KGeSb (R3m, #160) by HSE06 -> theoretical Eg 0.79 eV
Ag3ScIn2Te6 (C2, #5) by r2SCAN+D3(BJ) (remark: without LO-TO splitting) -> top zone-centre optical mode 239 cm-1
MoGeO2 (C2/m, #12), (010) in-plane biaxial strain of -2% by HSE06 -> theoretical Eg 0.00 eV
r-boron nitride, 4.5 GPa by LDA (remark: without LO-TO splitting) -> top zone-centre optical mode 1435 cm-1; vs experiment: BN (rhombohedral, ABC stacking, R3m) at ambient pressure: highest zone-centre phonon = 1366 cm⁻¹ (powder, Raman spectroscopy)